| Formula | Space group | System | Method | Remark | Result | observed |
|---|---|---|---|---|---|---|
| Nb-Co-Cu-Ag compound Nb$_2$Co$_2$CuAg | Pmma | applied [100]–[010] shear of +4.5% | PET-OMat-S (machine-learned potential) | - | ΔE vs. the undeformed cell 6.126 meV/atom; shear component of the stress tensor 2.993 GPa | - |
| TiSiC$_2$ | P6$_3$mc | - | GGA-PBE | - | min. optical phonon freq. at Γ (imag. as negative) 80.92 cm^-1 | - |
| CdHg$_3$I$_8$ (cadmium mercury iodide) | P$\bar{4}$2m | - | r²SCAN+D3(BJ) | doubtful: it includes the strain energy of another functional's geometry | enthalpy of formation -0.67 eV per atom | - |
| BN | - | sheet, +0.75% biaxial strain in its plane | HSE06 hybrid DFT | - | ionisation energy 6.65 eV | - |
| zinc blende ZnS | - | +2% isotropic strain within the (001) plane | GGA-PBE | - | V/N 20.5 A^3/atom | unstrained ZnS (F-43m): volume 19.84 Å³/atom (diffraction) |
| BaSrZr2O6 | Amm2 | +0.5% uniaxial strain along [001] | DFT-LDA | - | CBM effective mass 0.52 m_e | - |
| TaMo$_3$S$_5$Se$_3$ | P3m1 | +3% isotropic strain within the (0001) plane | rev-vdW-DF2 | doubtful | maximum site-projected spin moment 0.196 μ_B | - |
| Fe$_3$NiP$_2$ (iron nickel phosphide) | Pmc2$_1$ | - | GGA-PBE | - | enthalpy of formation -0.49 eV per atom | - |
| matlockite-type calcium hydride bromide | - | - | r²SCAN+D3(BJ) | without LO-TO splitting | highest phonon wavenumber at q = 0 (without LO–TO splitting) 1049 cm^-1 | - |
| L10 NiFe | P4/mmm | - | GGA-PBEsol | - | electronic density of states near the Fermi level (within about 0.2 eV) 0.635 states/eV per atom; average band velocity magnitude at E$_F$ 4.596 10⁵ m/s; spin polarisation near the Fermi level -28.98 %; isotropic shear modulus μ (Hill approximation) 103.4 GPa; Hill Young's modulus E$_H$ 265.8 GPa; C$_{11}$ 390.0 GPa | - |
| Sn$_2$CO$_2$ | - | 2D sheet | r2SCAN meta-GGA | - | electron affinity (EA) 5.97 eV | - |
| WGeO4 | Cmmm | - | GGA-PBEsol | - | density 8.620 g/cm^3; mean distance to the closest neighbouring atom 1.908 angstrom; unit-cell parameter a 6.505 angstrom; lattice parameter b 6.761 angstrom; c lattice constant 2.808 angstrom; average distance from the W site to its 6 nearest neighbors 2.020 angstrom | - |
| AgAuSe | P63/mmc | - | r2SCAN meta-GGA | doubtful: it relaxed to a cell whose proportions differ from the given one's by over 8% | V/N 20.5 A^3/atom | - |
| tetragonal CaMoSe₂Cl | I4̄m2, #119 | - | PET-OMat-S (machine-learned potential) | - | min. optical phonon freq. at Γ (imag. as negative) 27.06 cm^-1 | - |
| tantala | I4/mmm | - | DFT-LDA | - | total energy with respect to the Pbam structure 57.28 meV/atom | - |
| Pt-Ni compound PtNi$_2$ | P$\bar{3}$m1 | - | EAM (force field) | - | V/N 12.0 A^3/atom | - |
| ceria (cerium dioxide) | - | -1% isotropic strain within the (001) plane | PBE+D3 | - | ΔE vs. the undeformed cell 3.458 meV/atom; ⟨σ$_∥$⟩ (tension positive) -3.947 GPa | - |
| ε-tantalum mononitride | P$\bar{6}$2m | +1.5% isotropic strain within the (10$\bar{1}$0) plane | GGA-PBE | - | V/N 11.8 A^3/atom | unstrained TaN (P-62m): volume 11.34 Å³/atom (diffraction) |
| Ag$_2$TaNbO$_6$ (silver tantalum niobium oxide) | R$\bar{3}$ | +2% [0001] uniaxial strain, lateral dimensions fixed | optB88-vdW | - | CBM effective mass 0.46 m_e | - |
| TmLa | P-6m2 | +1.12% shear strain between [1-100] and [11-20] | MACE-MPA-0 (machine-learned potential) | - | ΔE vs. the undeformed cell 0.160 meV/atom; shear component of the stress tensor 0.138 GPa | - |
| HfZr$_3$Ti$_2$N$_6$ (hafnium zirconium titanium nitride) | Cm | - | GGA-PBEsol | - | computed E$_{gap}$ 0.00 eV | - |
| TiSi$_3$C$_4$ | P3m1 | - | GFN1-xTB (tight binding) | - | harmonic average of the effective mass of holes over crystal directions 1.326 m_e; isotropic shear modulus μ (Hill approximation) 88.71 GPa; Hill Young's modulus E$_H$ 230.1 GPa; C$_{11}$ 355.5 GPa; C$_{12}$ 132.1 GPa | - |
| Pt$_6$NiB$_3$ (platinum nickel boride) | Cm | - | GGA-PBE | - | enthalpy of formation -0.19 eV per atom | - |
| HfZrTa$_2$Te$_8$ (hafnium zirconium tantalum telluride) | P2/m | uniaxially strained by +1.2% along [010] | PBE+D3(BJ) | - | V/N 26.9 A^3/atom | - |
| B2 RuAl | Pm-3m | - | revPBE | without LO-TO splitting | highest phonon wavenumber at q = 0 (without LO–TO splitting) 309 cm^-1 | - |
| B2NP | P-3m1 | - | rev-vdW-DF2 | - | V/N 7.8 A^3/atom | - |
| CdHg$_2$Se$_3$ (cadmium mercury selenide) | P3m1 | - | LAK | - | V/N 31.1 A^3/atom | - |
| ReS₂Te₂V | P6̄m2 | on the lattice of MoReS2Te2 | r²SCAN+rVV10 | - | electronic density of states near the Fermi level (within about 0.2 eV) 0.350 states/eV per atom; spin polarisation near the Fermi level -17.42 %; maximum site-projected spin moment 1.034 μ_B | - |
| WPtSe$_4$ (tungsten platinum selenide) | P$\bar{3}$m1 | - | DFT-LDA | doubtful | electronic density of states near the Fermi level (within about 0.2 eV) 0.203 states/eV per atom | - |
| zinc-blende InAs | F-43m | -2% uniaxial strain along [001] | PBE+D3 | - | ΔE vs. the undeformed cell 1.735 meV/atom; uniaxial stress σ (positive in tension) -0.781 GPa | - |
| LiAg2Al2 | P4/nmm | - | GGA-PBE | doubtful | electronic density of states near the Fermi level (within about 0.2 eV) 0.396 states/eV per atom | - |
| ScTlS2 | P63/mmc | - | GGA-PBEsol | - | V/N 22.2 A^3/atom | - |